Formula & Symmetry & Case & Method & Remark & Result & lab value \\
\hline
MoTiN$_2$ & P$\bar{6}$m2, #187 & +1.2% uniaxial strain along [1-100] & DFT (PBE) & - & cell volume per atom 10 Å³ per atom & - \\
Cu$_4$Pt & Immm, #71 & +2.4% biaxial strain in the (001) plane & DFT (PBEsol) & - & unit cell dimension a 2.728 Å; unit-cell parameter b 3.605 Å; c lattice constant 12.71 Å; density ρ 11.94 g/cc; mean nearest-neighbour distance 2.478 Å; shortest center-to-vertex distance in the Pt coordination polyhedron 2.573 Å & - \\
Al$_3$ScC$_3$ & P6$_3$/mmc, #194 & - & r2SCAN meta-GGA & - & cell volume per atom 12 Å³ per atom & volume 11.68 Å³/atom (diffraction) \\
TiHfBa$_2$O$_6$ & Fm$\bar{3}$m, #225 & - & DFT (PBEsol) & - & computed electronic band gap 2.2 eV & BaHf0.5Ti0.5O3 (alloy, amorphous): optical gap 4.6 eV (film, direct allowed transition fit, spectroscopic ellipsometry) \\
LiNaS$_2$ & P3m1, #156 & - & DFT-LDA & doubtful: it includes the strain energy of another functional's geometry & E$_f$ -1.0 eV atom⁻¹ & - \\
OsPAs & Pmn2$_1$, #31 & at 2 GPa & DFT (PBE) & without LO-TO splitting & highest optical phonon frequency at Γ 472 cm^-1 & - \\
Cr2F3Cl3 & - & sheet & DFT (PBE) & doubtful & ionization energy 6.3 eV & - \\
ZrMoS4 & P-6m2 & - & GFN1-xTB (tight binding) & doubtful: it relaxed to a cell whose proportions differ from the given one's by over 8% & bulk modulus B$_0$ 53 GPa & - \\
InAgS$_2$ & R$\bar{3}$m, #166 & - & SevenNet-l3i5 (machine-learned potential) & - & E$_f$ -0.3 eV atom⁻¹ & - \\
SnPbSSe & P4/mmm, #123 & +1% uniaxial strain along [110] & PET-OMat-S (machine-learned potential) & without LO-TO splitting & highest optical phonon frequency at Γ 95 cm^-1 & - \\
Y$_2$O$_2$Se & I4/mmm, #139 & - & r2SCAN meta-GGA & - & computed smallest valence-to-conduction band gap at the same k-point 3.143 eV & - \\
B$_7$N$_6$Sb & I$\bar{4}$m2, #119 & - & DFT (PBEsol) & - & near-Fermi-level density of states (DOS, window half-width ≈ 0.4 eV) 0.075 states/eV per atom & - \\
AgNi & R$\bar{3}$m, #166 & on the lattice of NiCu & vdW-DF2 & - & average Fermi velocity 3.728 10⁵ m/s; max. atomic spin moment m$_s$ 0.157 μB & - \\
TaYLa$_2$O$_7$ & Cmmm, #65 & - & DFT (PBEsol) & - & cell volume per atom 14 Å³ per atom & - \\
NbTaLiNaO$_6$ & R3, #146 & -2.4% biaxial strain in the (0001) plane & DFT (PBE) & - & unit cell dimension a 5.259 Å; c lattice constant 14.16 Å; density ρ 5.872 g/cc; mean nearest-neighbour distance 1.960 Å; shortest center-to-vertex distance in the Li coordination polyhedron 2.130 Å; lattice strain perpendicular to the (0001) planes 1.574 % & - \\
AlGaSb$_2$ & P3m1, #156 & - & PET-MAD-S 1.6 (machine-learned potential) & - & G$_{VRH}$ 29.25 GPa; modulus of elasticity (Hill average) 73.57 GPa; c$_{11}$ 93.86 GPa; c$_{12}$ 34.60 GPa; c$_{13}$ 22.22 GPa; c$_{33}$ 109.3 GPa & - \\
Ti$_2$ZrHfN$_4$ & Pmmm, #47 & - & DFT (PBEsol) & - & unit cell dimension a 3.106 Å; unit-cell parameter b 4.383 Å; c lattice constant 6.216 Å; density ρ 8.270 g/cc; mean nearest-neighbour distance 2.182 Å; shortest center-to-vertex distance in the Hf coordination polyhedron 2.174 Å & - \\
α-MoSi2 & I4/mmm & at 6 GPa & DFT (PBEsol) & - & lowest q = 0 optical phonon frequency ν$_{opt}$ (minus sign if imaginary) 292.9 cm^-1 & - \\
PdPt$_3$Si$_4$ & Pm, #6 & +3.6% biaxial strain in the (100) plane, other dimensions held & DFT (PBEsol) & - & near-Fermi-level density of states (DOS, window half-width ≈ 0.2 eV) 0.270 states/eV per atom; strain energy 45.95 meV/atom; ⟨σ$_∥$⟩ (tension positive) 12.50 GPa & - \\
Al$_5$N$_2$P$_2$As & Cm, #8 & - & MACE-MPA-0 (machine-learned potential) & - & E$_f$ -0.7 eV atom⁻¹ & - \\
Na5LiSe6 & Amm2 & - & DFT (PBEsol) & - & computed electronic band gap 0.0 eV & - \\
Sn$_2$Si$_2$CGe$_3$ & Amm2, #38 & - & DFT (PBEsol) & - & unit cell dimension a 3.940 Å; unit-cell parameter b 7.746 Å; c lattice constant 11.17 Å; density ρ 5.100 g/cc; mean nearest-neighbour distance 2.259 Å & - \\
Co$_3$FeYB & P6/mmm, #191 & - & DFT (PBE) & - & net spin moment 0.8 μB/atom & saturation moment per atom 0.717 μB \\
TlInSe$_2$ & I4/mcm, #140 & +1.5% biaxial strain in the (001) plane, other dimensions held & DFT-LDA & - & near-Fermi-level density of states (DOS, window half-width ≈ 0.2 eV) 0.255 states/eV per atom; strain energy 1.595 meV/atom; ⟨σ$_∥$⟩ (tension positive) 0.751 GPa & - \\